DFT results

When KO4Cl (P42/nmc) is calculated with MACE-MPA-0 (machine-learned potential), the cell volume per atom is 17.2 Å³/atom. In the lab, KO4Cl (Pnma) shows a volume of 14.80 Å³/atom (120 K, diffraction). We ran PET-OMat-S (machine-learned potential) on HfMnIr (Imma) and found that its frequency of the lowest Γ-point optical mode (negative values denote imaginary frequencies) is 67.81 cm^-1.